First-principles data

r2SCAN meta-GGA run on Ta3S5 [P1], (001) surface, ending in Ta over S and S finished: work function = 4.24 eV
r2SCAN meta-GGA run on rhombohedral Sn4P3 [R-3m], (10-14) surface, Sn termination above P finished: work function = 4.26 eV
r2SCAN meta-GGA run on rhombohedral Sr6Nb7O21 [R-3], (10-11) surface, O termination above NbO2 finished: work function = 2.88 eV
r2SCAN meta-GGA run on cubic Na14LiBa14N6 [Fm-3m], (100) surface, 4 Na termination above Ba, 4 Na and 4 Na finished: work function = 2.57 eV
r2SCAN meta-GGA run on orthorhombic ordered Hf0.25Ti0.75N [Cmmm], (010) surface, HfTiN2 termination above Ti2N2 finished: work function = 2.37 eV
r2SCAN meta-GGA run on hexagonal Ti3N [P6_322], (11-21) surface, N termination above 2 Ti finished: work function = 3.93 eV
r2SCAN meta-GGA run on monoclinic YMg11Pd [C2/m], (021) surface, half a layer of Mg termination above YMg4 finished: work function = 3.74 eV
r2SCAN meta-GGA run on orthorhombic Au2Al [Pnnm], (100) surface, half a layer of Au termination above half a layer of Au and Au finished: work function = 4.82 eV
r2SCAN meta-GGA run on monoclinic ZrCr5P3 [P2_1/m], (100) surface, Cr termination above P finished: work function = 4.16 eV
r2SCAN meta-GGA run on orthorhombic V4C3 [Cmmm], (110) surface, 2 V termination above 2 C finished: work function = 4.69 eV
r2SCAN meta-GGA run on Y2Rh3Ge [R-3m], (01-12) surface, ending in Y over 2 Rh finished: work function = 3.13 eV
r2SCAN meta-GGA run on monoclinic NiIr3O6 [P2/m], (001) surface, Ir2O2 termination above 2 O finished: work function = 3.63 eV
r2SCAN meta-GGA run on kagome FeSn [P6/mmm], (10-10) surface, ending in Sn over 2 Fe finished: work function = 4.22 eV [observed: FeSn (hexagonal kagome (alternating Fe3Sn and Sn2 layers), P6/mmm): work function = 4.1 eV (film, (0001) face, secondary electron cut-off photoemission)]
r2SCAN meta-GGA run on orthorhombic YPdGa [Pnma], (100) surface, Y termination above Ga finished: work function = 2.77 eV
r2SCAN meta-GGA run on monoclinic Ag3CrF7 [Cm], (001) surface, 2 F termination above F finished: work function = 7.11 eV
r2SCAN+rVV10 run on hexagonal BaPtSb [P-6m2], (10-10) surface, half a layer of Ba termination above Pt finished: work function = 2.27 eV